Computed values

Q: What does LDA give for a sheet of SnSSe (remark: without LO-TO splitting)?
A: The maximum zone-center phonon frequency (no LO-TO splitting) is 332 cm^-1.

Task: estimate the LDA result for thiospinel CuCr₄FeS₈.
Answer: magnetic moment per atom 0.51 μB/atom
In experiments on Fe0.5Cu0.5Cr2S4 (alloy, cation-ordered spinel, F-43m), the saturation moment per atom is 0.247 μB (298 K, room temperature, not low-temperature saturation, vibrating sample magnetometer).

Task: estimate the PBEsol result for ordered In₀.₅Al₀.₅As₀.₅Sb₀.₅ (space group No. 25) (uniaxial strain ∥ [001]: +1.2%) (remark: without LO-TO splitting).
Answer: maximum zone-center phonon frequency (no LO-TO splitting) 324 cm^-1

Task: estimate the HSE06 result for Cs2MnTe2 (space group Ibam) (-4.5% uniaxial strain along [010], other dimensions held).
Answer: maximum local spin moment 4.480 μ_B

Task: estimate the PBE result for Al3As2Sb (space group Cm).
Answer: average Al-site bond length (4 nearest neighbors) 2.558 Å

Task: estimate the r2SCAN result for ordered Ga₀.₁₂₅Al₀.₈₇₅ (space group No. 123) (remark: doubtful).
Answer: DOS near E_F (about ±0.2 eV) 0.348 states/eV per atom

Q: What does r2SCAN give for carbon (space group No. 227)?
A: The volume is 5.6 A^3/atom.
When it is measured, the volume is 5.67 Å³/atom (293 K, diffraction).

Task: estimate the LDA result for ordered W₀.₅Mo₀.₅Se₀.₇₅Te₁.₂₅ (space group No. 156) (remark: doubtful: the gap is so narrow that the bands may be inverted).
Answer: electron effective mass m* 0.68 m_e

Task: estimate the PET-OMat-S+D3(BJ) (machine-learned potential) result for Cd2AsI (space group R3m).
Answer: wavenumber of the lowest-lying optical phonon at the Brillouin zone centre (negative if imaginary) 26.85 cm^-1

Q: What does PBE+U give for Ba₂MnTeO₆ (space group No. 139)?
A: The magnetic moment per atom is 0.00 μB/atom.

Q: What does PBE give for wurtzite Si₀.₅Ge₀.₅ (space group No. 186) (uniaxial strain ∥ [11̄00]: -2%) (remark: without LO-TO splitting)?
A: The maximum zone-center phonon frequency (no LO-TO splitting) is 404 cm^-1.
Experimentally, Si0.5Ge0.5 (diamond-type random alloy, Fd-3m) has a highest zone-centre phonon of 490 cm⁻¹ (film, 300 K, Raman scattering).

Task: estimate the PBEsol result for scandium(III) oxide (space group No. 191) (fixed Y₂O₃ cell).
Answer: wavenumber of the lowest-lying optical phonon at the Brillouin zone centre (negative if imaginary) -194.6 cm^-1, average electronic part of the relative permittivity 4.229 and n_avg (long-wavelength limit, mean over directions) 2.057
Experimentally, unstrained Sc2O3 (Ia-3) has an electronic permittivity of 4 (from n squared). Experimentally, unstrained Sc2O3 (cubic, Ia-3) has a refractive index of 1.964.

Q: What does PBE give for Al₃V₃N₈ (space group No. 166) ((0001) biaxial strain, ε_∥ = -4.5%, ε_⊥ = 0)?
A: The E(ε) − E(0) is 74.96 meV/atom and the mean biaxial stress (tension positive) is -29.42 GPa.

Task: estimate the HSE06@PBE result for anhydrous lithium hydroxide (space group No. 129) (under biaxial strain of +2% in the (001) plane).
Answer: computed E_gap 6.06 eV

Q: What does HSE06@PBE give for Pb₂AlTaO₆ (space group No. 123)?
A: The computed E_gap is 2.91 eV.

Q: What does GW (G0W0 from PBE) give for WSSe (space group R3m)?
A: The computed E_g (direct) is 2.266 eV.
When WSSe (alloy, P63/mmc) is measured, the optical gap is 1.77 eV (1 layer, micro-photoluminescence peak).